Calculated properties

At the HSE06 level, Ni$_6$CoSi$_7$ (space group P4/mmm) ((100) in-plane biaxial strain of -1%) shows a calculated energy band gap of 0.00 eV.
According to HSE06, In$_2$Al$_5$Sb$_6$As (space group R3m) ((0001) in-plane biaxial strain of -3%) has a calculated energy band gap of 0.64 eV.
According to B1WC, Ba$_3$Mg$_2$Cu$_2$Bi$_4$ (space group P-3m1) ((0001) in-plane biaxial strain of +2%) (remark: doubtful: the run may have ended in a false, metastable or unconverged electronic or spin state) has a calculated energy band gap of 0.30 eV.
In the lab, MgGeP2 (sphalerite, F-43m) shows a band gap of 2.0 eV. According to SCAN, magnesium germanium phosphide (space group I-42d) has a calculated energy band gap of 1.73 eV.
At the HSE12s level, iron selenide (space group P6$_3$/mmc) (remark: not the ground state) shows a calculated energy band gap of 0.00 eV.
When C2MnN2S2 (C2/m) is measured, the band gap is 4.2 eV (powder, diffuse reflectance). At the r2SCAN+D3(BJ) level, C2MnN2S2 (space group C2/m, no. 12) (spins up-up-down) shows a calculated energy band gap of 2.14 eV.
At the HSE06+D3(BJ) level, ZrSn3S8 (space group P3m1) shows a calculated energy band gap of 1.90 eV.
At the r2SCAN level, Tl2NbO3F (space group I4mm) shows a calculated energy band gap of 2.19 eV.
At the r2SCAN level, Nb4Ga3 (space group P6/mmm) (+1% uniaxial strain along [1-100]) shows a calculated energy band gap of 0.00 eV.
Experiment gives unstrained S (Fddd) a band gap of 2.6 eV (300 K). At the RS-DDH level, S (space group P3221) (+0.5% uniaxial strain along [0001]) shows a calculated energy band gap of 3.73 eV.
According to BEEF-vdW, Pt7Ni (space group Fm-3m) (no spin) has a calculated energy band gap of 0.00 eV.
At the HSEsol level, AuAg$_3$ (space group Pmm2) shows a calculated energy band gap of 0.00 eV.